| Compound | Symmetry | Method | Result | measured |
|---|---|---|---|---|
| cesium tetrachlorogallate (CsGaCl4) | Pnma | DFT-HSE06 | computed Eg^dir 6.14 eV | - |
| LiTlCl4 | I-4 | r2SCAN+rVV10 | formation energy -1.28 eV/atom | - |
| V3RhH | Amm2 | r2SCAN+rVV10 | atomic volume 11.2 Å^3/atom | - |
| rutile palladium dioxide | - | r2SCAN, for the best-conducting or the mean polarisation | lowest plasmon energy ħω_p (highest-conductivity or averaged polarization) 8.84 eV | - |
| NiGaGe | F-43m | DFT-PBEsol | formation energy -0.33 eV/atom | - |
| CaSnN2 | Pna21 | a learned potential, Reuss's bound at 300 K, on a structure that the potential relaxed and DFT didn't | Reuss bulk modulus at 300 K from a machine-learning interatomic potential 85.2 GPa | - |
| L12 TiPt3 | Pm-3m | DFT-r2SCAN | line resistivity at 8 nm linewidth and 300 K (square cross-section, r2SCAN) 50.8 micro-ohm cm | - |
| Ra2PbO4 | I4/mmm | DFT-HSE06 | total magnetic moment per atom 0.00 μ_B/atom | - |
| Ge2SbTe2 | I4/mmm | DFT-r2SCAN | integrated solar absorptance A_sol of an optically flat surface 20 %; LSPR quality factor −ε′/ε″ (λ = 350 nm) 2.95; optical reflectivity at a wavelength of 350 nm 84 %; T_vis (daylight, 10 nm thick film) 10 %; polarised reflectance contrast ΔR at 350 nm 1 points; median-to-maximum ratio of the plasma frequencies along the three principal axes 1 | - |
| KBrCl4 | I4/mcm | r2SCAN+rVV10 | atomic volume 28.8 Å^3/atom | - |
| GaGe2Te | R3m | r2SCAN+D4 | conduction-band effective mass 0.12 m0 | - |
| RbGeCl3 | P21/m | DFT-HSE06 | computed Eg^dir 4.72 eV; calculated density 2.64 g/cm³; decomposition energy (negative if stable) -56 meV/atom | optical gap = 3.9 eV (powder, UV-visible absorption edge) |
| Li2PbSn | I4/mmm | DFT-r2SCAN | atomic volume 21.8 Å^3/atom | - |
| Sr2MgO2F2 | I4/mmm | DFT-r2SCAN | mean refractive index change per unit pressure 2.44 10⁻³ per GPa; largest stress-optical coefficient 1.72 per TPa; max. AOFM for longitudinal acoustic waves 0.42 10⁻¹⁵ s³/kg; maximum Brillouin figure of merit n⁷p²/(ρv) 24.2 10⁻⁹ m² s/kg | - |
| Ba2LaNbO6 | C2/m | DFT-HSE06 | total magnetic moment per atom 0.00 μ_B/atom | - |
| Zn3SiAs2Se2 | P-4m2 | DFT-HSE06 | total magnetic moment per atom 0.00 μ_B/atom | - |